r2SCAN+rVV10 gives Al1 As4 In4 P1 [#160] a calculated direct gap E_g,dir of 0.634 eV.

evGW0@PBEsol gives Ga1 In1 O4 Zn1 [#160] (at 10 GPa) a calculated direct gap E_g,dir of 3.609 eV. In experiments on Ga1 In1 O4 Zn1 (R-3m) at ambient pressure, the band gap is 3.27 eV (powder, optical gap).

LDA predicts that S5 Se1 Sn3 [#146] (-2.25% uniaxial strain along [11-20]) has a calculated direct gap E_g,dir of 1.115 eV.

PBEsol predicts that F6 Mg1 Sn1 [#225] (at 8 GPa) has a calculated direct gap E_g,dir of 5.557 eV.

GLLB-SC predicts that Be2ZnHgS4 [P-42m] (+1% biaxial strain in the (001) plane) has a calculated direct gap E_g,dir of 3.173 eV.

r2SCAN50 gives Rb2NaAgTiSe4 [C222] (at 2 GPa) a calculated direct gap E_g,dir of 4.731 eV.

r2SCAN+SOC predicts that Ge1 P1 Tl1 [#156] (on the lattice of AlGeP) has a calculated direct gap E_g,dir of 0.332 eV.

TASK predicts that B1 Cs3 O3 [#176] has a calculated direct gap E_g,dir of 2.669 eV.

AM05 predicts that Cu2 Ga1 O4 Sc1 [#164] has a calculated direct gap E_g,dir of 1.510 eV.

r2SCAN0 predicts that Ag1 Na2 O2 Rb1 [#58] (on the lattice of RbNa2AuO2) has a calculated direct gap E_g,dir of 4.211 eV.

LDA (VWN)+SOC predicts that Br2 Pb2 Te1 [#166] (on the lattice of Pb2TeI2) has a calculated direct gap E_g,dir of 1.081 eV.

r²SCAN predicts that TiP2O6F2 [P-3m1] (-1.5% biaxial strain in the (0001) plane) has a calculated direct gap E_g,dir of 2.955 eV.

HSE06 predicts that Pb3 Se1 Sn2 Te4 [#107] has a calculated direct gap E_g,dir of 0.536 eV.

HSE06 gives Hg1 Mg2 Te4 Zn1 [#25] (+1.6% biaxial strain in the (100) plane) a calculated direct gap E_g,dir of 1.629 eV.

DD-r2SCANH predicts that Al1 Ga1 S1 Se1 [#156] (-3% biaxial strain in the (0001) plane) has a calculated direct gap E_g,dir of 3.600 eV.

HSE06 gives Mg1 O4 S1 [#141] a calculated direct gap E_g,dir of 8.034 eV.

evGW0@r2SCAN gives beta-Ga2O3 (-1% uniaxial strain along [010]) a calculated direct gap E_g,dir of 4.814 eV. In the lab, unstrained Ga2O3 (β, C2/m) shows a smallest direct gap of 4.9 eV (ARPES).

HSE06 gives In3Ga2P4As [Imm2] (-1% biaxial strain in the (001) plane) a calculated direct gap E_g,dir of 1.377 eV, a strain-induced change in total energy of 1.684 meV/atom and a mean in-plane stress (negative in compression) of -1.137 GPa.

LAK predicts that Hg1 Mg2 S4 Zn1 [#160] has a calculated direct gap E_g,dir of 1.816 eV.

rSCAN predicts that Cu1 S2 Y1 [#156] has a calculated direct gap E_g,dir of 2.320 eV.

vdW-DF-C09 predicts that Cd2 Hg1 Te6 Zn3 [#156] has a calculated direct gap E_g,dir of 0.619 eV.

PBEsol gives Ag2CdO4 [I41/a] a calculated direct gap E_g,dir of 0.949 eV.

HSE06 gives Cl4 Cs1 K1 Pd1 [#47] (-3% biaxial strain in the (001) plane) a calculated direct gap E_g,dir of 3.185 eV.

LDA gives Rb3AgI2 [Immm] a calculated direct gap E_g,dir of 2.182 eV.

B1WC gives Cd2 Ge1 O4 [#121] a calculated direct gap E_g,dir of 2.989 eV.

WC predicts that ilmenite-type ZnSnO3 [R-3] (+3.6% uniaxial strain along [0001], other dimensions held) has a calculated direct gap E_g,dir of 1.194 eV. Experiment gives unstrained ZnSnO3 (R-3) a band gap of 3.7 eV (powder, optical absorption).

HSE06 gives β-cristobalite SiO2 [#122] (+4.5% biaxial strain in the (100) plane, other dimensions held) a calculated direct gap E_g,dir of 6.992 eV, a strain-induced change in total energy of 21.83 meV/atom and a mean in-plane stress (negative in compression) of 5.402 GPa. In experiments on unstrained SiO2 (P42/mnm), the optical gap is 8.75 eV (single crystal, 290 K, optical absorption threshold).

r²SCAN predicts that Ba2 O1 S1 [#166] has a calculated direct gap E_g,dir of 2.510 eV.

r²SCAN predicts that Br1 Na1 O2 Sr2 [#166] has a calculated direct gap E_g,dir of 2.774 eV.

GW (G0W0@r2SCAN) predicts that CdZn4Te5 [Imm2] has a calculated direct gap E_g,dir of 2.188 eV.

B3LYP gives monoclinic Bi2O3 (+0.8% biaxial strain in the (001) plane) a calculated direct gap E_g,dir of 4.033 eV. As measured, unstrained Bi2O3 (β, tetragonal, P-421c) has a band gap of 2.58 eV.

HISS predicts that β-As2Te3 (-0.8% biaxial strain in the (0001) plane) has a calculated direct gap E_g,dir of 0.678 eV. When unstrained As2Te3 (C2/m) is measured, the band gap is 1.0 eV (298 K).